formula, space group, system, functional, calculated energy gap [eV], experiment
N₂TaW, Pmm2, "biaxial ε_∥ = +0.5%, (010) plane", GGA-PBEsol, 0.00, -
Al₃GaP₄, P4̄3m, "biaxial ε_∥ = -1.6%, (111) plane", HSE06@PBE, 2.17, -
Y2InGaS6, P-6m2, at 4.5 GPa, HSE06@PBE, 1.40, -
KLiTa2O6, R3, -, GGA-PBEsol, 2.82, -
ReS₃SnTe, P3m1, -, r²SCAN+rVV10, 0.00, -
rutile titanium(IV) oxide, -, under 6 GPa pressure, TASK, 2.57, "TiO2 (rutile, P42/mnm) at ambient pressure: band gap 3.0 eV (bulk)"
Mg₂S₃SeZn₂, P3m1, -, HSE06@PBE, 2.77, -
Li2HOCl, Pnma, -, PBE+D3(BJ), 5.19, -
O₉Pb₃TiZr₂, Amm2, "biaxial ε_∥ = -4.5%, (100) plane", r²SCAN+rVV10, 2.93, -
Ge3Si3N8, Cc, +1.2% biaxial strain in the (001) plane, GGA-PBE, 2.98, -
10H-SiC, P3m1, +2% uniaxial strain along [0001], GLLB-SC, 3.23, "unstrained SiC (hexagonal, P63mc): band gap 3.0 eV (293 K)"
SSe₃Zr₂, Cm, -, r²SCAN+rVV10, 0.73, -
CdI2, -, sheet, MS2, 2.86, -
GaInPSb, R3m, uniaxial strain ε = +2.25% along [0001], GGA-PBEsol, 0.00, -
forsterite (dimagnesium silicate), Pnma, "+1.5% strain along [100], no Poisson relaxation", HSE06@PBE, 6.65, "unstrained Mg2SiO4 (forsterite, Pnma): band gap 8.7 eV (300 K, normal-incidence specular reflectance)"
wurtzite boron monophosphide, -, -, HSE06@PBE, 1.70, BP (F-43m): band gap 2.0 eV (300 K)